C<sub>20</sub>Cl<sub>14</sub>N<sub>4</sub> (P-1), pressure: 3 GPa by HSE06+D3(BJ) -> m<sub>e</sub>* 1.67 m_0
C3H20Cl2N2O5Pt (P-1), at 1 GPa by r²SCAN+D3(BJ) -> unit-cell parameter a 6.208 Å, lattice parameter b 7.421 Å, length of lattice vector c 12.90 Å, density 2.581 g/cm^3, mean nearest-neighbour (NN) spacing 1.136 Å, shortest center-to-vertex distance in the Pt coordination polyhedron 1.996 Å [lab value: C3H20Cl2N2O5Pt (P-1): a = 6.197, b = 8.163, c = 12.978 Å (single crystal, 150 K, single-crystal X-ray diffraction, on the paper's own axes)]
AlCuCo<sub>2</sub> (P4/mmm) by PET-OMat-S (machine-learned potential) (remark: without LO-TO splitting) -> maximum zone-center phonon frequency (no LO-TO splitting) 350 cm-1
KScC2O6 (No. 148) by PBEsol (remark: doubtful: two programs disagree under PBEsol) -> hole effective mass (harmonic mean over directions) 3.011 m_0
TaW5Mo (Fmm2), -3% biaxial strain in the (001) plane by PBEsol -> volume per atom 15.3 Å³/atom
diantimony trisulfide (Sb<sub>2</sub>S<sub>3</sub>), two-dimensional crystal, uniaxially strained by -0.8% along a shortest lattice vector by PBEsol+D3 -> CBM depth below vacuum 4.19 eV
PtCo<sub>2</sub>Mo (I4/mmm), pressure: 7.5 GPa by TPSS -> near-Fermi-level density of states (DOS, window half-width ≈ 0.4 eV) 1.044 states/eV per atom, max. atomic spin moment m<sub>s</sub> 1.078 Bohr magnetons
GaTlLi<sub>2</sub>Se<sub>4</sub> (Fmm2) by PBEsol -> density 5.089 g/cm^3, mean nearest-neighbour (NN) spacing 2.469 Å